{"compound": "WC-type NbN", "space_group": "P-6m2", "system": "(11-20) surface, 10.4 Å film", "experiment": "bulk NbN (phase not stated): band gap 0 eV (a metal, no gap)", "method": "DFT-r2SCAN", "computed band gap [eV]": 0.0}
{"compound": "Na3LiAgCl3Br2(100) surface", "space_group": "#44", "system": "4.0 Å slab", "method": "DFT-HSE06", "computed band gap [eV]": 4.3}
{"compound": "Fe3Ni2(001) surface", "space_group": "#71", "system": "19.7 Å slab", "method": "DFT (LDA)", "computed band gap [eV]": 0.0}
{"compound": "GeSiO4", "space_group": "Cmmm", "system": "(010) surface, 15.3 Å film", "method": "HSE06@PBE", "computed band gap [eV]": 4.2}
{"compound": "PbSiC2", "space_group": "#160", "method": "DFT-PBEsol", "computed band gap [eV]": 0.6}
{"compound": "Na6SbBi", "space_group": "P-6m2", "system": "(11-20) surface, 10.9 Å film", "method": "PBE+D3", "computed band gap [eV]": 0.4}
{"compound": "rock-salt NaBr(110) surface", "space_group": "#225", "system": "12.6 Å slab", "experiment": "bulk NaBr (Fm-3m): band gap 7.1 eV", "method": "DFT (LDA)", "computed band gap [eV]": 3.4}
{"compound": "PtPdSi2", "space_group": "Pmn21", "method": "DFT-PBE", "computed band gap [eV]": 0.0}
{"compound": "Cu3Al", "space_group": "Pmmn", "system": "(100) surface, 4.2 Å film", "method": "DFT (LDA)", "computed band gap [eV]": 0.0}
{"compound": "ordered Hg0.8Zn0.2Se(11-20) surface", "space_group": "#160", "system": "8.7 Å slab", "method": "DFT-PBE", "computed band gap [eV]": 0.7}
{"compound": "B20 CoSi", "space_group": "P213", "system": "(001) surface, 8.9 Å film", "method": "DFT (LDA)", "computed band gap [eV]": 0.0}
{"compound": "CoP2(001) surface", "space_group": "#14", "system": "10.2 Å slab", "experiment": "bulk CoP2 (P21/c): band gap 0.34 eV (powder, temperature dependence of resistivity)", "method": "DFT-PBEsol", "computed band gap [eV]": 0.0}
{"compound": "Mg2Cu2SnSb(100) surface", "space_group": "#31", "system": "6.5 Å slab", "method": "DFT-r2SCAN", "computed band gap [eV]": 0.0}
{"compound": "hexagonal LaCl3", "space_group": "P63/m", "system": "(0001) surface, 8.8 Å film", "experiment": "bulk LaCl3 (P63/m): band gap 7.0 eV", "method": "DFT-HSE06", "computed band gap [eV]": 5.8}
{"compound": "ZrO2(100) surface", "space_group": "#137", "system": "5.4 Å slab", "experiment": "bulk ZrO2 (tetragonal, P42/nmc): band gap 5.8 eV", "method": "HSE06@PBE", "computed band gap [eV]": 4.4}
{"compound": "SiO2", "space_group": "#9", "experiment": "SiO2 (amorphous, fused silica): band gap 9.0 eV (298 K)", "method": "DFT-r2SCAN", "computed band gap [eV]": 6.3}
{"compound": "NbWTe2Se2", "system": "sheet", "method": "DFT-r2SCAN", "computed band gap [eV]": 0.0}
{"compound": "rock-salt LiCl(110) surface", "space_group": "#225", "system": "5.4 Å slab", "experiment": "bulk LiCl (Fm-3m): band gap 9.4 eV", "method": "HSE06@PBE", "computed band gap [eV]": 5.9}
{"compound": "Fe3Pt", "system": "(111) film, about 9 Å thick, with copper in place of the outermost iron", "method": "DFT-PBE", "computed band gap [eV]": 0.0}
{"compound": "MoSeTe", "space_group": "#8", "system": "sheet, 1 ML", "method": "HSE06@PBE", "computed band gap [eV]": 1.8}
{"compound": "ordered Sn0.75Ge0.25O", "space_group": "#107", "method": "rev-vdW-DF2", "computed band gap [eV]": 0.5}
{"compound": "ZnSiCS", "system": "sheet", "method": "PBE+D3(BJ)", "computed band gap [eV]": 0.0}
{"compound": "W3Mo4", "space_group": "#12", "method": "DFT-PBEsol", "computed band gap [eV]": 0.0}
{"compound": "ScInN2", "space_group": "P3m1", "system": "(11-20) surface, 7.1 Å film", "method": "DFT-PBEsol", "computed band gap [eV]": 1.4}